Eu2Ir5P2 [R-3m]; DFT (r2SCAN); formation energy per atom -0.73 eV/atom
Sc2Ru3Os [P63/mmc]; DFT (r2SCAN); formation energy per atom -0.41 eV/atom
orthorhombic Ni3V2 [Immm, #71]; DFT (r2SCAN); formation energy per atom -0.19 eV/atom
cubic Ir2NiHf [Fm-3m, #225]; DFT (r2SCAN); formation energy per atom -0.46 eV/atom
rhombohedral NH4GeCl3 [R3m, #160]; r2SCAN+D4; formation energy per atom -0.76 eV/atom
triclinic iron pyroborate [P-1, #2]; r2SCAN+rVV10; formation energy per atom -2.02 eV/atom
trigonal HfBaLi2Ge2O8 [P-3, #147]; hybrid DFT (HSE06); formation energy per atom -2.49 eV/atom
rhombohedral Cd2Mn2NaP3 [R3m, #160]; r2SCAN+rVV10; formation energy per atom -0.39 eV/atom
triclinic Mo2MnLiO8 [P1, #1]; r2SCAN+U; formation energy per atom -2.02 eV/atom
cubic PtTi6Ge [Pm-3, #200]; DFT (r2SCAN); formation energy per atom -0.58 eV/atom
CF-type monocalcium aluminate; DFT (r2SCAN); formation energy per atom -3.29 eV/atom; vs experiment: CaAl2O4 (P21/c): formation enthalpy -2326.3 kJ/mol (298.15 K)
LiSrP [P63/mmc]; r2SCANh; formation energy per atom -1.17 eV/atom
Mn2TiWO6 [R3]; DFT (r2SCAN); formation energy per atom -2.33 eV/atom
tetragonal W3P [I-42m, #121]; DFT (r2SCAN); formation energy per atom -0.11 eV/atom
NaLa2RuO6 [P21/c]; r2SCAN+rVV10; formation energy per atom -2.70 eV/atom
cubic Pt3Th3As4 [I-43d, #220]; r2SCAN+rVV10; formation energy per atom -1.31 eV/atom
K2Ba3S6 [Pmm2]; r2SCAN+rVV10; formation energy per atom -1.74 eV/atom
orthorhombic calcium manganate [Pnma, #62]; r2SCAN+rVV10; formation energy per atom -2.69 eV/atom; vs experiment: formation enthalpy -1238 kJ/mol (powder)
Si7O2N7H3 [P1]; DFT (r2SCAN); formation energy per atom -1.30 eV/atom
cubic Bi4Ni3Th3 [I-43d, #220], spin-unpolarized; DFT (PBE); formation energy per atom -0.66 eV/atom
orthorhombic GaMg2CuS4 [Pmn21, #31]; r2SCAN+rVV10; formation energy per atom -1.16 eV/atom
trigonal BiHf3 [P-3m1, #164]; r2SCAN+rVV10; formation energy per atom -0.01 eV/atom
orthorhombic CuTlSe [Cmcm, #63]; DFT (r2SCAN); formation energy per atom -0.23 eV/atom; vs experiment: CuTlSe (P4/nmm): formation enthalpy -80.5 kJ/mol, or -0.278 eV/atom (298 K, EMF)
hexagonal Mo3LiC2O2 [P63/mmc, #194]; DFT (r2SCAN); formation energy per atom -1.15 eV/atom